| Crystal | Space group | observed | Method | Volume [Å³/atom] |
|---|---|---|---|---|
| C14 zirconium dialuminide | P6$_{3}$/mmc, #194 | - | EAM (force field) | 19 |
| calcium boride | Pm$\bar{3}$m, #221 | volume 10.21 Å³/atom (diffraction) | r2SCAN meta-GGA | 10 |
| InAlAs$_{2}$ | P$\bar{3}$m1, #164 | - | DFT (PBEsol) | 21 |
| TiVC2 | R-3m | - | DFT (PBE) | 10 |
| Bi2Sb6SeS11 | Pm | - | rev-vdW-DF2 | 25 |
| Bi$_{3}$Se$_{4}$ | R$\bar{3}$m, #166 | volume 29.67 Å³/atom (diffraction) | DFT-LDA | 27 |
| trisilver tetroxide | P2$_{1}$/c, #14 | volume 12.84 Å³/atom (diffraction) | DFT (PBE) | 14 |
| TiRuRhAl | P4mm, #99 | - | PET-MAD-S 1.6 (machine-learned potential) | 14 |